Computed values

crystal, symmetry, system, theory, calculated E_g [eV], observed
NbW, "Fd-3m, cubic", -, HSE, 0.00, -
CuLuNO, "P4/mmm, tetragonal", -, r²SCAN, 0.00, -
Ba3Hf2O7, "I4/mmm, tetragonal", -, revPBE0, 5.96, -
Al5P2AsN2, I-4m2, at 6 GPa, r²SCAN, 1.45, -
Ba2AgO2Cl, R-3m, -, HSEsol, 3.95, -
GaIn5P6, "C222, orthorhombic", -, PBE0, 2.12, -
L12 Pt3Ag, Pm-3m, -, WC, 0.00, -
Br4MgV, "P2/m, monoclinic", -, HSE06+D3(BJ), 3.91, -
Cl3FrInTl, "Cmmm, orthorhombic", -, HSE, 3.17, -
Cd2S2SeZn, "Imm2, orthorhombic", -, r²SCAN, 1.44, -
B1 aluminum nitride, -, -1% isotropic strain within the (111) plane, r²SCANh, 6.35, unstrained AlN (P63mc): band gap = 6.23 eV (300 K)
r-BN, R3m, +0.75% biaxial strain in the (0001) plane, rev-vdW-DF2, 4.01, "unstrained BN (3-layer polytype, R3m): optical gap = 5.95 eV (8 K, micro-photoluminescence)"